Simulation summary

wurtzite aluminum antimonide, -1% (10-10) biaxial strain / GGA-PBE / cell volume per atom: 29.8 Å^3/atom; vs experimental value: unstrained AlSb (F-43m): volume 28.86 Å³/atom (diffraction)
Li4CaMgSn2 [R-3m, rhombohedral] / vdW-DF-cx / cell volume per atom: 19.9 Å^3/atom
CuZnO2 [Ima2] / revPBE (remark: doubtful) / cell volume per atom: 12.4 Å^3/atom
InGaAl2N4 [P-6m2, hexagonal] / PBE+D3(BJ)-ATM / cell volume per atom: 11.7 Å^3/atom
HfWCSi [R3m, rhombohedral], -1% [1-100] uniaxial strain / MACE-MPA-0 (machine-learned potential) / cell volume per atom: 14.0 Å^3/atom
Hf4S7Se [R3m] / PET-OMAD-S (machine-learned potential) / cell volume per atom: 22.4 Å^3/atom
K2SbNbO6 [Fm-3m, cubic] / MACE-MPA-0 (machine-learned potential) / cell volume per atom: 13.1 Å^3/atom
orthorhombic dimolybdenum carbide, -0.5% (001) biaxial strain / MACE-MPA-0 (machine-learned potential) / cell volume per atom: 12.3 Å^3/atom
TiW3Al2C2 [P-3m1, trigonal], P-3m1-type order, 17% pairs of dissimilar atoms / MACE-MPA-0 (machine-learned potential) / cell volume per atom: 13.3 Å^3/atom
CaTl3 [Pm-3m] / GGA-PBEsol / cell volume per atom: 26.9 Å^3/atom; vs experimental value: volume 27.54 Å³/atom (diffraction)
SnO (tin monoxide) [Pmn21, orthorhombic], -0.5% [001] uniaxial strain / PET-OMat-S+D3(BJ) (machine-learned potential) / cell volume per atom: 18.0 Å^3/atom; vs experimental value: unstrained SnO (P4/nmm): volume 17.46 Å³/atom (diffraction)
CoNi5Al6 [P2/m, monoclinic], -2.4% (001) biaxial strain / MACE-MPA-0 (machine-learned potential) / cell volume per atom: 11.7 Å^3/atom
Zn4GeSiO8 [I-4, tetragonal] / GGA-PBE / cell volume per atom: 12.2 Å^3/atom
CdHgSeTe [Pmm2, orthorhombic], -2% (001) biaxial strain / revPBE+D3(BJ) / cell volume per atom: 31.3 Å^3/atom
GaBNSb [P3m1, trigonal] / MACE-MPA-0 (machine-learned potential) / cell volume per atom: 15.9 Å^3/atom
ordered Mg0.75Zn0.25O [R-3m, rhombohedral] / PET-OMAD-S (machine-learned potential) / cell volume per atom: 9.5 Å^3/atom